First-principles data

SevenNet-l3i5 (machine-learned potential) predicts that ZrTi6N7 (C2/m) has a volume per atom of 10 Å^3/atom.
r2SCAN+D3(BJ)-ATM predicts that Sn2Ba3Te7 (#139) has a volume per atom of 37 Å^3/atom.
PBEsol predicts that AlInSc2N4 (#65) has a volume per atom of 11 Å^3/atom.
PBEsol predicts that SnSi2O6 (#5) has a volume per atom of 14 Å^3/atom.
PET-OMat-S (machine-learned potential) gives SnGe5Se2Te4 (#8) (uniaxial strain ε = -2% along [001]) a volume per atom of 27 Å^3/atom.
PBE predicts that B13Si2 (#166) has a theoretical density of 2.408 g/cc, a mean nearest-neighbour distance of 1.794 angstrom, a unit cell dimension a of 6.231 angstrom, a c lattice constant of 12.10 angstrom and an average of the 4 shortest interatomic distances from the Si site of 1.970 angstrom.
PBE gives Hf2TiN3 (C2/m) (C2/m order) a theoretical density of 11.18 g/cc, a mean nearest-neighbour distance of 2.212 angstrom, a unit cell dimension a of 5.463 angstrom, a unit cell dimension b of 9.476 angstrom, a c lattice constant of 5.443 angstrom and an angle β between the conventional lattice vectors a and c of 109.5 deg.
HSEsol predicts that Zr3SnPb2O9 (#164) (at the lattice parameters of Pb2SnTi3O9) has a calculated energy band gap of 3.0 eV.
SevenNet-l3i5 (machine-learned potential) gives GaScO3 (#155) ((0001) biaxial strain, ε_∥ = +2.4%, ε_⊥ = 0) an E_strain of 17.23 meV/atom and an average in-plane stress (tensile positive) of 9.938 GPa.
r2SCAN gives NiAs-type AlP (under biaxial strain of +0.5% in the (0001) plane) (remark: without LO-TO splitting) a highest Γ-point phonon frequency of 457 1/cm.
r2SCAN predicts that a two-dimensional crystal of W3S4Se2 (ε_biax = +2.4% in plane) has a mean nearest-neighbour distance of 2.453 angstrom, a thickness excluding van der Waals radii of 3.235 angstrom, a shortest W–neighbor distance in the first coordination shell of 2.414 angstrom and a longest W bond length in the first coordination shell of 2.552 angstrom.
optB88-vdW predicts that ilmenite BiNaO3 has a volume per atom of 15 Å^3/atom. In the lab, it shows a volume of 14.30 Å³/atom (diffraction).
MACE-MPA-0 (machine-learned potential) gives EuSnO2S (P4/mmm) an isotropic shear modulus μ (Hill approximation) of 52.06 GPa, a VRH Young's modulus of 131.3 GPa, an elastic stiffness c11 of 234.2 GPa, an elastic stiffness c12 of 96.43 GPa, an elastic stiffness c13 of 39.13 GPa and an elastic stiffness c33 of 102.3 GPa.
LDA predicts that CoFeB (#46) (under biaxial strain of +0.75% in the (001) plane) has a volume per atom of 8 Å^3/atom.
PBEsol gives TaZrCaKO6 (#216) (at 6 GPa) a volume per atom of 13 Å^3/atom.
PW91+U predicts that a two-dimensional crystal of NiF2 has a largest on-site spin moment of 1.851 μ_B.
HSE06@PBE gives LaRbS2 (#166) (uniaxial strain ε = +0.8% along [0001]) a calculated smallest valence-to-conduction band gap at the same k-point of 3.809 eV.
r2SCAN predicts that alpha-Ti (P63/mmc) (+3.6% shear strain between [0001] and [1-100]) (remark: doubtful: differences from other cells or methods may come from unequal k-meshes, smearings or other settings; without LO-TO splitting) has a highest Γ-point phonon frequency of 175 1/cm.
HSE06 predicts that rhombohedral GaLaO3 (#167) (initial space group R-3c) has a calculated energy band gap of 5.1 eV. In experiments on GaLaO3 (Pnma), the band gap is 4.4 eV.
LDA predicts that ZrTiSn2O6 (#123) has a hole eff. mass (directional harmonic avg.) of 0.355 m₀.
HSE06 gives rock-salt LiCl (Fm-3m) (-2% biaxial strain in the (001) plane) a calculated energy band gap of 8.1 eV. Experimentally, unstrained LiCl (Fm-3m) has a band gap of 9.4 eV.
PBE gives Pt7Co6Fe (#123) (under biaxial strain of -1% in the (001) plane) a net spin moment of 1.2 μ_B/atom.
SevenNet-l3i5 (machine-learned potential) gives Sn2Lu2O7 (#12) a formation energy of -2.5 eV atom⁻¹.
PBE gives anti-NiAs-type NbN (uniaxial strain ε = +2% along [0001]) (remark: without LO-TO splitting) a highest Γ-point phonon frequency of 615 1/cm.
HSE06@PBE predicts that ordered Si2.5Ge0.5N4 (#6) (uniaxial strain ε = -1.2% along [010]) has a calculated smallest valence-to-conduction band gap at the same k-point of 5.850 eV.
GFN1-xTB (tight binding) gives w-BAs (under biaxial strain of +2.4% in the (0001) plane) an E_strain of 18.25 meV/atom and an average in-plane stress (tensile positive) of 8.838 GPa.
HSE06 predicts that Bi2FeAlO6 (R3) (+2.4% uniaxial strain along [1-100], other dimensions held) (remark: not the ground state) has a largest on-site spin moment of 4.195 μ_B.
rev-vdW-DF2 gives wurtzite SnC (#186) a ΔE (vs. Imm2 phase) of -255.0 meV/atom.
r2SCAN predicts that CSi9 (Cm) (-3.6% uniaxial strain along [001], other dimensions held) has a mean nearest-neighbour distance of 2.150 angstrom, a shortest Si–neighbor distance in the first coordination shell of 1.890 angstrom and a longest Si bond length in the first coordination shell of 2.351 angstrom.
PBEsol gives AgScNb2O7 (I-4m2) (at 2.5 GPa) a volume per atom of 13 Å^3/atom.
PBEsol predicts that SnSi2 (#191) (remark: doubtful: it relaxed to a cell whose proportions differ from the given one's by over 8%) has a DOS near E_F (about ±0.2 eV) of 0.545 states/eV per atom, a mean magnitude of the group velocity on the Fermi surface of 11.10 10⁵ m/s and a ΔE (vs. P-3m1 phase) of 177.1 meV/atom.
GFN1-xTB (tight binding) gives CuPt-ordered InP0.5As0.5 a lowest optical phonon frequency at Γ (imaginary shown as negative) of 28.90 1/cm.